Experimentally, SmRuSi (P4/nmm) has a saturation moment per atom of 0.05 μB (magnetization). At the PBEsol level, SmRuSi (P4/nmm) shows a magnetic moment of 2.0 μB per atom.
According to LAK, titanium palladium silicide (Ti₃PdSi₄) (Pm) (+1% biaxial strain in the (001) plane) has a D(E) averaged from about 0.2 eV below to about 0.2 eV above E_F of 0.578 states/eV per atom.
According to PBEsol, yttrium scandium nitride (YSc₄N₅) (R-3m) (-0.5% uniaxial strain along [0001]) has a mean atomic volume of 12 Å³/atom.
At the PBE level, intermetallic Ta₂Mo₃Co₃ (Amm2) (at 7.5 GPa) shows a longest Co–neighbour distance in the first coordination sphere of 3.098 Å and a ΔV/V_0 of -3.140 %.